Simulation summary

With DFT-PBEsol, we obtain for C$_{2}$Ge$_{2}$PbSi$_{3}$ [#156] (remark: doubtful: it includes the strain energy of another functional's geometry) a formation enthalpy of 0.17 eV per atom.
Experiment gives O3PbSn (Fd-3m) a volume of 15.39 Å³/atom (diffraction). Calculations on O$_{3}$PbSn [#38] with PET-MAD-S 1.6 (machine-learned potential) yield a V/N of 13.8 Å3/atom.
With DFT-PBE, we obtain for a 2D form of SSe$_{3}$W$_{2}$ (under an in-plane biaxial strain of +0.5%) (remark: doubtful) an ionization potential (IP) of 5.39 eV.
With DFT-r2SCAN, we obtain for HfV2H4 [I41/a] (-1.5% biaxial strain in the (001) plane) a strain perpendicular to the (001) plane of 1.788 %.
Calculations on SiGe5N8 [Pm] (+1.6% biaxial strain in the (001) plane, other dimensions held) with PBE+D3(BJ) yield a theoretical band-gap energy of 2.20 eV.
Calculations on CdCr$_{2}$NiO$_{6}$ [#1] with DFT-r2SCAN yield a net magnetic moment μ of 0.60 μ_B/atom.
With HSE06@PBE, we obtain for Cd$_{3}$S$_{2}$Se$_{2}$Zn [#6] a theoretical band-gap energy of 1.45 eV.
With PET-MAD-S 1.6 (machine-learned potential), we obtain for N$_{2}$Sr$_{2}$Zn [#139] ((001) plane strained biaxially by +2%, remaining dimensions unchanged) (remark: without LO-TO splitting) a highest phonon wavenumber at q = 0 (without LO–TO splitting) of 673 cm-1.
Calculations on KLuSTe [#160] with DFT-PBE yield a density ρ of 5.233 g/cc, a mean nearest-neighbor separation of 2.951 Å, an a of 4.178 Å, a lattice constant c of 23.53 Å and an average distance from the Lu site to its 6 nearest neighbors of 2.888 Å.
Calculations on CrN$_{2}$Zr [#164] (using the ZrMoN$_{2}$ cell parameters) with WC yield a net magnetic moment μ of 0.57 μ_B/atom.
With PET-OMat-S (machine-learned potential), we obtain for Au$_{4}$P$_{4}$PbSn [#38] an incompressibility of 79 GPa.
In the lab, unstrained CdGa2S4 (I-4) shows an electron mass of 0.21 m_e (single crystal, along c, 10 K, analysis of measured exciton spectra). With DFT-PBEsol, we obtain for CdGa2S4 [Fd-3m] (+1.2% uniaxial strain along [001]) a m$_{e}$* of 0.11 m₀.
With DFT-PBEsol, we obtain for a 2D form of GaS$_{2}$Tl (using the TlGaSe$_{2}$ cell parameters) (remark: doubtful) an ionization potential (IP) of 5.82 eV.
With DFT-PBE, we obtain for MoO$_{8}$Ta$_{2}$V [#8] (under biaxial strain of -1% in the (001) plane) a V/N of 13.1 Å3/atom.
Calculations on Mg$_{2}$O$_{3}$Zn [#164] (uniaxial strain ∥ [0001]: -2.4%) with RPBE+D4 yield a static k value of 14.1.
Calculations on CdS$_{3}$Se$_{3}$Zn$_{5}$ [#8] ((001) plane strained biaxially by -1.5%, remaining dimensions unchanged) with DFT-PBE yield a m$_{e}$* of 0.14 m₀.
With DFT (LDA), we obtain for matlockite (PbFCl) [P4/nmm] a m$_{e}$* of 0.44 m₀.
With r²SCAN+rVV10, we obtain for MnPd [#123] (using the NiMn cell parameters) a theoretical band-gap energy of 0.00 eV.
Calculations on AsB$_{2}$Sb [#115] with PBE+D4 yield a lowest optical-branch frequency at the BZ center (negative for an imaginary mode) of 156.6 cm-1.
With PBE0@PBE, we obtain for P-AuBr a theoretical band-gap energy of 3.16 eV.
With DFT-PBEsol, we obtain for AsCd$_{2}$Cl [#156] (uniaxial strain ∥ [0001]: +2%) (remark: without LO-TO splitting) a highest phonon wavenumber at q = 0 (without LO–TO splitting) of 216 cm-1.
With GFN1-xTB (tight binding), we obtain for MoReS$_{8}$W$_{2}$ [#187] (P = 1 GPa) (remark: doubtful: it relaxed to a cell whose proportions differ from the given one's by over 8%) a theoretical band-gap energy of 0.00 eV.
With r²SCAN+D3(BJ)-ATM, we obtain for AlGa$_{4}$N$_{6}$Sc [#8] (-3.6% axial strain along [001] at fixed cross-section) a m$_{e}$* of 0.25 m₀.
With DFT-PBE, we obtain for C$_{2}$Ge$_{2}$Si$_{3}$Sn [#8] (uniaxial strain ∥ [100]: -2%) a distance from silicon to the furthest atom in its first coordination sphere of 2.081 Å and an average transverse strain of 0.362 %.